First-principles data

Formula	Space group	System	Theory	Remark	Result	measured
InGaAl2P4	P3m1	P3m1 order with 10% unlike pairs	r²SCAN	doubtful: it includes the strain energy of another functional's geometry	total energy minus that of the P3m1 configuration in which 40% of pairs are unlike -0.238 meV/atom	-
orthorhombic ordered Mg0.25Cd0.25Zn0.5O	Amm2	[010] axis strained uniaxially by +1.5%	PBE	-	harmonic mean of the directional hole effective masses 0.513 m_e; E(ε) − E(0) 0.875 meV/atom; applied uniaxial stress (σ > 0 for tension) 1.460 GPa	-
monoclinic ordered GeS0.25Se0.5Te0.25	Pm	[001] axis strained uniaxially by +4.5%	HSE06	-	theoretical E_g (direct) 1.007 eV	-
tetragonal FeO6OsSr2	P4/mmm	P4/mmm-ordered, unlike-pair fraction 33%	PBE	-	D_calc 6.941 g/cm3; nearest-neighbor distance averaged over all atoms 2.100 Å	-
wurtzite aluminum nitride	-	-	rSCAN	-	volume per atom 10.4 Å³/atom	volume 10.43 Å³/atom (diffraction)
Cs4ZrGeCl12	R-3m	-	PBEsol	-	lowest zone-centre optic mode frequency (negative when imaginary) 26.23 cm⁻¹; average high-frequency dielectric constant 3.031; directionally averaged long-wavelength refractive index 1.741	-
orthorhombic germanium selenide	-	[001] axis strained uniaxially by +0.75%	r²SCAN+rVV10	-	conduction-band effective mass 0.25 m_e	-
rock-salt TiN	Fm-3m	+2% biaxial strain in the (110) plane	PBEsol	-	volume per atom 9.6 Å³/atom	unstrained TiN (Fm-3m): volume 9.49 Å³/atom (diffraction)
orthorhombic antimony telluride (Sb2Te3)	Pnma	[001] axis strained uniaxially by -1.2%	PBE+D3(BJ)	doubtful	harmonic mean of the directional hole effective masses 0.720 m_e	unstrained Sb2Te3 (trigonal, R-3m): hole mass 0.34 m_e (density-of-states)
Li3Ag	Fm-3m	-	PBEsol	-	incompressibility 28 GPa	-
ordered Sn0.5Ge0.5HfO3	-	free-standing 2D crystal	SCAN	doubtful	IP 6.24 eV	-
CuAu-I ordered In0.5Ga0.5As	-	-	PBE+D3(BJ)	-	volume per atom 26.0 Å³/atom	-
tetragonal AgNi	P4/mmm	-	PBE	doubtful	density of electronic states g(E) within roughly 0.2 eV on either side of the Fermi level 1.278 states/eV per atom; spin polarisation in the vicinity of the Fermi level -59.84 %	-
Ni2InSb	Immm	-	PBE	-	longest center-to-vertex distance in the Ni coordination polyhedron 3.233 Å	-
trigonal ordered InSe0.75S0.25	P3m1	-	SevenNet-0+D3(BJ) (machine-learned potential)	without LO-TO splitting	highest Γ-point phonon frequency 263 cm⁻¹	-
rhombohedral ordered Sn0.5Si0.5C	R3m	-	PBEsol	-	static dielectric constant 12.1	-